Calculated properties

GFN1-xTB (tight binding) gives TiGeSi4N8 (space group F-43m) a computed bandgap of 1.56 eV.
DFT-PBE predicts that NiAl (space group #187) has a computed bandgap of 0.00 eV. Experimentally, NiAl (CsCl structure, Pm-3m) has a band gap of 0 eV (metallic, no gap).
hybrid DFT (HSE06) predicts that Sr2ScNbO6 (space group #25) has a computed bandgap of 2.61 eV.
DFT (r2SCAN) gives CuZn2InSe4 (space group #121) (at 2 gigapascals) a computed bandgap of 0.81 eV.
HSE06@PBE predicts that RbNbO3 (space group #6) (same cell size and shape as KNbO3) (remark: doubtful: the cells may differ in a second way, such as a distortion that only some of them made, so their differences needn't come from the stated change) has a computed bandgap of 3.47 eV.
GW (G0W0@LDA) predicts that AlN (ε_biax = -2% in the (0001) plane) has a computed bandgap of 6.05 eV. As measured, unstrained AlN (2H, P63mc) has a band gap of 6.2 eV (300 K).
DFT (r2SCAN) gives LaCu3Pt2 (space group #191) (uniaxial strain ε = +0.8% along [1-100]) a computed bandgap of 0.00 eV.
DFT-PBEsol predicts that FeB-type HfSi (ε_biax = -2% in the (001) plane) has a computed bandgap of 0.00 eV.
HSE06@PBE predicts that MgCdZn4O6 (space group #10) has a computed bandgap of 2.36 eV.
rev-vdW-DF2 gives Ge2C3 (space group #160) ((0001) biaxial strain, ε∥ = -2.25%, ε⊥ = 0) a computed bandgap of 0.00 eV.
DFT (r2SCAN) gives GaSc5N6 (space group #38) (ε_biax = -1% in the (001) plane) a computed bandgap of 1.12 eV.
DFT-PBEsol predicts that YNiGe3 (space group #65) has a computed bandgap of 0.00 eV. Experiment gives it a band gap of 0 eV (a metal, no gap).
DFT-PBEsol predicts that MgMnTi4O8 (space group #216) has a computed bandgap of 0.00 eV.
PBEsol+D3(BJ) gives CsCuH4SO5 (space group Cm) a computed bandgap of 2.56 eV.
PBE+D3(BJ) gives Mg2Cd2HgSe5 (space group #160) a computed bandgap of 0.48 eV.
DFT (r2SCAN) predicts that GaBP2 (space group #115) has a computed bandgap of 0.69 eV.
GW (G0W0@PBE) gives rutile HfO2 a computed bandgap of 5.49 eV. As measured, HfO2 (phase not stated) has a band gap of 5.65 eV (300 K).
DFT-PBEsol gives Zr2HF (space group #115) a computed bandgap of 0.00 eV.
DFT (LDA) predicts that LiBiHf2O6 (space group #123) has a computed bandgap of 1.82 eV.
hybrid DFT (HSE06) gives KCrAs2O7 (space group #5) a computed bandgap of 4.34 eV.
HSEsol predicts that betaII-Li3VO4 has a computed bandgap of 5.68 eV. Experimentally, Li3VO4 (Pmn21) has an optical gap of 3.87 eV (single crystal, UV-visible transmission edge).
PBE0@PBE predicts that GeBi2Sb2Se7 (space group #156) (remark: doubtful: the step to a band edge, which was taken from another method's bands, may not hold here) has a computed bandgap of 0.74 eV.
DFT-PBEsol gives Cd3ZnSe4 (space group #156) (ε_biax = -1.5% in the (0001) plane) a computed bandgap of 0.51 eV.
SCAN gives TaGeSi (space group #43) a computed bandgap of 0.00 eV. In the lab, TaGeSi (phase not stated) shows a band gap of 0 eV (metallic, no gap).
rev-vdW-DF2 predicts that SrZrO3 (space group #74) has a computed bandgap of 3.53 eV.
DFT-PBEsol gives Ge2ScSb3Se8 (space group #21) (remark: doubtful: the gap is so narrow that the bands may be crossed or inverted) a computed bandgap of 0.13 eV.
mBJ predicts that orthorhombic tridymite (SiO2) (space group #20) (ε_biax = -2.4% in the (001) plane) has a computed bandgap of 8.72 eV. Experiment gives unstrained SiO2 (amorphous, fused silica) a band gap of 8.9 eV.
HSE06@PBE gives β-MgCl2 (space group #164) (ε_biax = +0.5% in the (0001) plane) a computed bandgap of 6.86 eV. In experiments on unstrained MgCl2 (R-3m), the band gap is 9.2 eV.
DFT-PBE gives MoN (space group #194) (ε_biax = -2% in the (0001) plane) a computed bandgap of 0.00 eV. Measurements on unstrained MoN (phase not stated) find a band gap of 0 eV (a metal, no gap).
GFN1-xTB (tight binding) gives 3C-SiC (at 2 gigapascals) a computed bandgap of 1.92 eV. Measurements on SiC (3C, F-43m) at ambient pressure find a band gap of 2.2 eV (bulk).
PBE0 gives Ti3Se2O4 (space group #5) (ε_biax = +1.5% in the (001) plane) a computed bandgap of 3.04 eV.
DFT (LDA) gives Cs2Tl2I3Cl3 (space group #160) (ε_biax = -0.5% in the (0001) plane) a computed bandgap of 0.47 eV.